Computed values

Crystal; Space group; Case; Functional; Remark; Result; observed
antiperovskite Ca3NBi; -; -; PET-OMAD-S (machine-learned potential); without LO-TO splitting; ω_max(Γ) 312 1/cm; -
BiTaO4 (bismuth tantalate); #15; -; DFT (PBEsol); -; smallest separation between any bismuth atom and another atom 2.331 Å; -
CdSn2Se2Te; #5; -; WC; -; theoretical band-gap energy 0.00 eV; -
PtInSn; #216; -; DFT (PBEsol); -; formation energy per atom -0.52 eV atom⁻¹; -
KCuZrS3; Cmcm; +1% biaxial strain in the (100) plane; DFT-LDA; -; "hole eff. mass (directional harmonic avg.) 0.445 m_0; ΔE vs. the undeformed cell 1.584 meV/atom; direction-averaged in-plane stress σip (positive for tension) 1.222 GPa"; -
Ga4AlAs5; #119; -; DFT (PBE); -; cell volume per atom 23.7 Å^3/atom; -
Ga2Al2SnO8; #12; biaxial ε∥ = -1%, (100) plane; r2SCAN meta-GGA; doubtful; hole eff. mass (directional harmonic avg.) 3.840 m_0; -
L12 Ni3Mn; Pm-3m; -; DFT-LDA; -; magnetic moment per atom 1.10 μB per atom; saturation moment per atom = 1.1 μB (Cu3Au(L1_2) type, ordered, extrapolated to 0 K, highest reported value)
19H-silicon carbide; -; -; r2SCAN meta-GGA; -; cell volume per atom 10.3 Å^3/atom; volume = 10.34 Å³/atom (diffraction)
Ti4GeSi3; R3; -; DFT (PBE); -; density of states N(E) averaged over approximately EF ± 0.2 eV 0.746 states/eV per atom; -
Hf2Ti7; #38; +3% uniaxial strain parallel to [100]; AM05; -; "density of states N(E) averaged over approximately EF ± 0.2 eV 0.976 states/eV per atom; ΔE vs. the undeformed cell 10.46 meV/atom; σ_uniaxial (tensile > 0) 6.343 GPa"; -
WSeTe; -; freestanding sheet, biaxial in-plane strain ε = -2.4%; r²SCAN+rVV10; -; ionization energy 4.93 eV; -